{"compound": "cubic perovskite RbMgCl3", "system": "-0.5% isotropic strain within the (110) plane", "method": "PET-OMAD-S+D3(BJ) (machine-learned potential)", "volume per atom [Å³/atom]": 23, "experiment": "unstrained RbMgCl3 (P63/mmc): volume 25.54 Å³/atom (diffraction)"}
{"compound": "Mg-Ti-Pt-Zn compound MgTiPtZn", "space_group": "F-43m", "method": "HSE", "volume per atom [Å³/atom]": 16}
{"compound": "In3Ga2P4Sb", "space_group": "R3m", "system": "-0.8% isotropic strain within the (0001) plane", "method": "HSE", "volume per atom [Å³/atom]": 25}
{"compound": "ZrIrCoAl", "space_group": "F-43m", "method": "HSE", "volume per atom [Å³/atom]": 15}
{"compound": "SbRh3", "space_group": "Pm-3m", "method": "GGA-PBEsol", "volume per atom [Å³/atom]": 15}
{"compound": "tetragonal YSi2", "method": "MS0", "volume per atom [Å³/atom]": 19, "experiment": "YSi2 (P6/mmm): volume 17.71 Å³/atom (diffraction)"}
{"compound": "Na2CsNbO4 (sodium cesium niobium oxide)", "space_group": "I-42m", "system": "-3% isotropic strain within the (001) plane", "method": "HSE", "volume per atom [Å³/atom]": 18}
{"compound": "γ-InSe", "space_group": "R3m", "method": "HSE06+D3", "volume per atom [Å³/atom]": 30}
{"compound": "Cd3In3P3Se2S", "space_group": "Cm", "method": "HISS", "volume per atom [Å³/atom]": 26}
{"compound": "Zn4SSeTe2", "space_group": "I-42m", "method": "HSE", "volume per atom [Å³/atom]": 25}
{"compound": "AuAlTe2 (gold aluminum telluride)", "space_group": "I-42d", "method": "GGA-PBEsol", "volume per atom [Å³/atom]": 29}
{"compound": "Ca2VN3", "space_group": "C2/c", "method": "HSEsol", "volume per atom [Å³/atom]": 14}